Simulation summary

With LDA, we obtain for Na3HF2 in Immm (remark: without LO-TO splitting) a highest optical phonon frequency at Γ of 843 cm^-1.
Calculations on HfSnGe2O8 in Imm2 with r2SCAN (remark: without LO-TO splitting) yield a highest optical phonon frequency at Γ of 847 cm^-1.
Calculations on CuZr3N in Pmmm with PBEsol (remark: without LO-TO splitting) yield a highest optical phonon frequency at Γ of 620 cm^-1.
Calculations on K2PbSnBi2 in P3m1 with PBEsol (remark: without LO-TO splitting) yield a highest optical phonon frequency at Γ of 146 cm^-1.
With PBEsol, we obtain for indium arsenate in Cmcm (remark: without LO-TO splitting) a highest optical phonon frequency at Γ of 871 cm^-1.
With PBEsol, we obtain for CuTl2PS2 in I-4m2 (remark: without LO-TO splitting) a highest optical phonon frequency at Γ of 282 cm^-1.
Calculations on Cs2AgTaSe4 in Fddd (uniaxially strained by +2% along [010]) with PBEsol (remark: without LO-TO splitting) yield a highest optical phonon frequency at Γ of 279 cm^-1.
With PBEsol, we obtain for indium vanadate in Pnc2 (remark: without LO-TO splitting) a highest optical phonon frequency at Γ of 862 cm^-1. Experimentally, InVO4 (Cmcm) has a highest zone-centre phonon of 918 cm⁻¹ (Raman).
Calculations on Hf4N in Pm-3m with PBEsol (remark: without LO-TO splitting) yield a highest optical phonon frequency at Γ of 510 cm^-1.
Calculations on B2NP in P3m1 with MACE-MPA-0 (machine-learned potential) (remark: without LO-TO splitting) yield a highest optical phonon frequency at Γ of 731 cm^-1.
With rigid-ion Morse (force field), we obtain for MgNiO2 in I41/amd (+2% biaxial strain in the (001) plane, other dimensions held) (remark: not the ground state; without LO-TO splitting) a highest optical phonon frequency at Γ of 641 cm^-1.
With r2SCAN+D3(BJ), we obtain for ordered Hf0.5Zr0.5S1.5Se0.5 in Pm (uniaxially strained by -1% along [001]) (remark: without LO-TO splitting) a highest optical phonon frequency at Γ of 322 cm^-1.
With PET-OMat-S (machine-learned potential), we obtain for Hf2ZnN in P63/mmc (at 6 GPa) (remark: without LO-TO splitting) a highest optical phonon frequency at Γ of 557 cm^-1.
Calculations on BaBi2S4 in R-3m (lattice fixed to that of SrBi2S4) with r2SCAN+rVV10 (remark: without LO-TO splitting) yield a highest optical phonon frequency at Γ of 279 cm^-1.
Calculations on ordered In0.6Al0.4N in I-4m2 with PET-OMat-S (machine-learned potential) (remark: without LO-TO splitting) yield a highest optical phonon frequency at Γ of 665 cm^-1.
With PBEsol, we obtain for MgAsPN4 in Cc (remark: without LO-TO splitting) a highest optical phonon frequency at Γ of 1060 cm^-1.
Calculations on Mg2Hf2Pd in I4/mmm with HSE06 (remark: without LO-TO splitting) yield a highest optical phonon frequency at Γ of 247 cm^-1.
Calculations on PtAu3 in C2/m (+2.4% (001) biaxial strain, out-of-plane dimension fixed) with r2SCAN (remark: without LO-TO splitting) yield a highest optical phonon frequency at Γ of 138 cm^-1.
Calculations on CsSnSe3 in P-1 with PBEsol (remark: without LO-TO splitting) yield a highest optical phonon frequency at Γ of 241 cm^-1.
With PBEsol, we obtain for MoIrSi in Imma (remark: without LO-TO splitting) a highest optical phonon frequency at Γ of 409 cm^-1.
Calculations on Al2B3N5 in R3m with r2SCAN (remark: without LO-TO splitting) yield a highest optical phonon frequency at Γ of 1225 cm^-1.
With HSE06, we obtain for Sr2NiCuSb2 in P-6m2 (+2.4% (0001) biaxial strain, out-of-plane dimension fixed) (remark: without LO-TO splitting) a highest optical phonon frequency at Γ of 173 cm^-1.
With r2SCAN+rVV10, we obtain for ordered Sn2Te2Se0.5S0.5 in P2/m (remark: without LO-TO splitting) a highest optical phonon frequency at Γ of 181 cm^-1.
With PBEsol, we obtain for α-gallium oxide in R-3c (uniaxially strained by +3% along [1-100]) (remark: without LO-TO splitting) a highest optical phonon frequency at Γ of 669 cm^-1. Measurements on Ga2O3 (corundum, R-3c) find a highest zone-centre phonon of 686.7 cm⁻¹ (film, Raman scattering).